DFT results

According to r2SCAN+rVV10, AuAsSe4 (P-1) has a theoretical least direct gap with spin-orbit coupling of 1.19 eV.
At the r2SCAN+rVV10 level, BaMn2Sb2 (I4/mmm) shows an elastic constant (C11) of 86.4 GPa, an elastic constant (C12) of 16.0 GPa, an elastic constant (C13) of 29.8 GPa, an elastic constant (C33) of 58.9 GPa, an elastic constant (C44) of 20.3 GPa and an elastic constant (C66) of 23.1 GPa.
According to r2SCAN meta-GGA, Sc2PtAg intermetallic (P4/mmm) has a reflectance (450 nm) of 23 %, a reflectance (550 nm) of 41 %, a reflectance (633 nm) of 58 % and a reflectance (650 nm) of 59 %.
As measured, Ba3SmIr2O9 (P63/mmc) has a volume of 14.98 Å³/atom (diffraction). At the r2SCAN meta-GGA level, Ba3SmIr2O9 (P63/mmc) shows a volume of 14.9 Å³/atom.
Experimentally, Bi2Ti2O7 (pyrochlore, Fd-3m) has a band gap of 2.8 eV (approximate). At the r2SCAN meta-GGA level, bismuth titanium oxide (Bi2Ti2O7) (C2/m) shows a theoretical band gap of 3.11 eV.
At the GW (G₀W₀@r2SCAN) level, orthorhombic CsH2AsO4 shows a theoretical least direct gap of 7.65 eV, a quasiparticle weight at valence top of 0.79, a quasiparticle weight at conduction bottom of 0.86, a theoretical band gap with spin-orbit coupling of 7.65 eV and a theoretical least direct gap with spin-orbit coupling of 7.65 eV.
At the r2SCAN+rVV10 level, C9H10Br3NO (P-1) shows a gap slope with pressure of -1.8 meV/GPa, a theoretical gap slope with log volume of 0.02 eV, a theoretical least direct gap slope with log volume of -0.17 eV and a hydrostatic bulk modulus of 13.5 GPa.
At the r2SCAN meta-GGA level, cobalt silicide (Co8Si) (I4/mmm) shows an absorption of a small sphere in water (400 to 700 nm) of 15 μm²/μm³ and an absorption of a small sphere in water (700 to 1350 nm) of 3.8 μm²/μm³.
According to r2SCAN meta-GGA, Ni2PdCu3 intermetallic (R-3m) has an energy of formation of 0.01 eV/atom.
At the r2SCAN meta-GGA level, VIr3 intermetallic (Pmmn) shows a plasma frequency of 4.23 eV, a rms Fermi velocity of 4.04 ×10⁵ m/s, a resistivity times mean free path of 12.0 ×10⁻¹⁶ Ω m², a lowest plasma frequency of 3.78 eV, a highest plasma frequency of 4.89 eV and a resistivity times mean free path along best axis of 8.92 ×10⁻¹⁶ Ω m².
At the r2SCAN+rVV10 level, francium indium chloride (Fr2InCl4) (I4/mmm) shows a states at Fermi level with spin-orbit coupling of 0.12 per eV per atom.
According to r2SCAN meta-GGA, TbCo3B2 (P6/mmm) has a net moment without 4f moments of 0.00 μB per formula unit.
According to r2SCAN meta-GGA, Ca5YPt6 intermetallic (Cmmm) has a colour CIELAB (L*) of 87, a colour CIELAB (a*) of 1, a colour CIELAB (b*) of 11 and a colour CIELAB (C*) of 11.
At the r2SCAN meta-GGA level, strontium technetium hydride (Sr3TcH7) (P63/mmc) shows a volume of 15.2 Å³/atom.
According to r2SCAN meta-GGA, Mg2AuGa2 intermetallic (C2/m) has an elastic constant (C44) of 27.2 GPa, an elastic constant (C55) of 41.6 GPa, an elastic constant (C66) of 26.0 GPa, an elastic constant (C15) of 0.9 GPa, an elastic constant (C25) of 10.7 GPa and an elastic constant (C35) of -3.2 GPa.
According to r2SCAN+rVV10, anti-Th3P4-type La4Sb3 has a reflectance (450 nm) of 37 %, a reflectance (550 nm) of 31 %, a reflectance (633 nm) of 29 % and a reflectance (650 nm) of 31 %.